Crystal	Symmetry	System	Theory	Result	expt.
ordered Hf0.5Zr0.5Ge	P4/mmm, No. 123	-	LDA (VWN)	density of states within about 0.2 eV of the Fermi energy 0.251 states/eV per atom; mean Fermi velocity ⟨v_F⟩ 4.064 10⁵ m/s	-
CdMgTe2	P-4m2	-	DFT-PBE	average volume per atom 35.3 Å³ per atom	-
In5NP4	R3m, No. 160	-	MACE-MPA-0 (machine-learned potential)	E_f -0.08 eV/atom	-
Hg4Cr2As3I3	Pm	+1.5% biaxial strain in the (100) plane	DFT (LDA)	computed band-gap energy 0.00 eV	-
ordered Ga0.6Al0.4N	I-4m2, No. 119	-	DFT-PBE	electron band mass 0.21 m_0	-
BiSe4Ta	Cmmm, No. 65	-	DFT-PBEsol	lattice parameter a 9.265 Å; b 9.358 Å; cell parameter along the c axis 3.807 Å; D_calc 7.101 g/cm3; mean NN distance 2.598 Å	-
ordered Hf0.5Ti0.5O2	I4_1/amd, No. 141	-	DFT-PBEsol	static k value 23.7	Hf0.5Ti0.5O2 (alloy, Pbcn): static permittivity 33 (293 K, dielectric measurement at 1 kHz)
yttrium niobate	P-4m2, No. 115	at 3 GPa	DFT-PBEsol	ΔV/V -1.619 %	-
ordered W0.5Mo0.5Ru3	P-6m2, No. 187	-4.5% biaxial strain in the (11-20) plane	MACE-MPA-0 (machine-learned potential)	E_strain 123.0 meV atom⁻¹; average in-plane stress (σ_xx + σ_yy)/2 (tensile > 0) -28.62 GPa	-
Al2Nb3Ru6Ti	P-3m1, No. 164	-	DFT-PBEsol	average volume per atom 14.5 Å³ per atom	-
PdNiAg2	Pmmm	+1.6% biaxial strain in the (010) plane	DFT-PBE	magnetization M 0.12 μB/atom	-
CuSbF2Cl2	Pmn21	-	PBEsol0	computed band-gap energy 2.92 eV	-